Calculated properties

Task: estimate the r2SCAN+D3(BJ) result for HfPtSe₃Te (No. 6).
Answer: energy of formation -0.85 eV per atom

Q: What does PBEsol give for the Ir-Pt compound Ir₃Pt (No. 59)?
A: The volume is 14.3 Å³ per atom.

Task: estimate the HSE06@PBE result for Al3PN2 (Cmc21).
Answer: theoretical band gap 3.48 eV

Task: estimate the TPSS result for the Pt-Pd compound Pt₅Pd₃ (No. 10) (remark: doubtful).
Answer: density of states within about 0.4 eV of the Fermi level 1.467 states/eV per atom

Task: estimate the PBE result for Hf2Si3GeN8 (Cm).
Answer: theoretical band gap 1.75 eV

Task: estimate the LDA result for the (110) surface of chalcopyrite MgSnAs2 (I-42d) (6.5 Å film) (remark: doubtful: it includes the strain energy of another functional's geometry).
Answer: surface energy 0.74 J/m²

Q: What does PET-OMat-S (machine-learned potential) give for Hf₂ZrVTiN₅ (No. 44)?
A: The volume is 10.9 Å³ per atom.

Task: estimate the LDA result for a free-standing 2D crystal of ordered WS₁.₅Se₀.₅ (No. 10) (2 layers).
Answer: theoretical band gap 1.22 eV

Q: What does r2SCAN+rVV10 give for a free-standing 2D crystal of TaSnS₃Se (No. 6) (1 layer) (remark: doubtful: it includes the strain energy of another functional's geometry)?
A: The energy of formation is -0.74 eV per atom.

Task: estimate the GFN1-xTB (tight binding) result for niobium tungsten molybdenum sulfide (NbW₂MoS₈) (No. 187) (remark: doubtful: it relaxed to a cell whose proportions differ from the given one's by over 8%).
Answer: density of states within about 0.4 eV of the Fermi level 0.242 states/eV per atom

Q: What does r2SCAN give for Ru substituting for Ir in IrPtSi2 (Pmn21) (12.5% Ru)?
A: The lattice constant a is 3.511 Å, the lattice constant b is 5.455 Å, the lattice constant c is 6.081 Å, the mean distance from the doped site to its 10 nearest neighbours is 2.642 Å and the change in volume per atom is -0.257 %.

Q: What does PBE give for neutral zinc on the phosphorus site in platinum zinc phosphide (Pt₅ZnP) (No. 123) (28-atom cell)?
A: The mean outward shift of the defect site's first shell of neighbours is 0.068 Å and the largest shift of a host atom is 0.071 Å.

Task: estimate the SCAN result for a (100) slab of lithium beryllium arsenide (LiBeAs) (No. 129) (14.9 Å film).
Answer: theoretical smallest direct gap 1.887 eV

Task: estimate the PBE result for β-InGaO₃.
Answer: volume 12.1 Å³ per atom
In the lab, InGaO3 (P63/mmc) shows a volume of 11.42 Å³/atom (diffraction).

Task: estimate the PBEsol result for a (001) slab of ruthenium palladium silicide (RuPdSi₂) (No. 4) (14.2 Å film).
Answer: theoretical band gap 0.00 eV

Q: What does r2SCAN give for potassium platinum carbide (K₂PtC₂) (No. 164)?
A: The lattice constant a is 5.138 Å and the lattice constant c is 5.198 Å.
Measurements on K2PtC2 (P-3m1) find a = 5.123 Å (298 K, neutron powder diffraction).

Q: What does LDA give for neutral boron on the phosphorus site in wurtzite BP (36-atom cell) (remark: doubtful)?
A: The net spin moment of the cell is 0.246 μB and the largest spin moment on one atom is 0.027 μB.

Task: estimate the r2SCAN+D3(BJ) result for a free-standing 2D crystal of 3R-MoS₂ (3 layers).
Answer: cleavage energy 0.46 J/m²

Q: What does PBE give for Ti2As2O (Cmcm)?
A: The highest zone-centre vibration of the computed cell is 652.3 cm⁻¹.

Task: estimate the PBEsol result for the Si₂CGe (112̄0) surface (No. 156) (8.6 Å film).
Answer: density of states within about 0.2 eV of the Fermi level 0.195 states/eV per atom

Q: What does PBE give for a neutral N vacancy (next to 3 Ga and 1 In) in InGaN2 (P3m1) (36-atom cell)?
A: The theoretical widest gap near the Fermi level is 1.193 eV and the theoretical gap between filled and empty levels is 0.000 eV.
Experimentally, In0.5Ga0.5N (alloy, wurtzite, P63mc) has a band gap of 1.75 eV (film, 295 K, optical absorption).

Task: estimate the PBE+D3(BJ) result for L10 AgAu (No. 123).
Answer: volume 17.0 Å³ per atom

Task: estimate the r2SCAN result for a (010) slab of lutetium yttrium nitride (Lu₂YN₃) (No. 71) (9.6 Å film).
Answer: electron affinity 2.77 eV

Task: estimate the PBEsol+D3(BJ) result for the In (0001) surface (No. 194) (5.5 Å film).
Answer: surface energy 0.75 J/m²
In the lab, In (I4/mmm) shows a mean surface energy of 0.63 J/m² (generally measured just below melting point).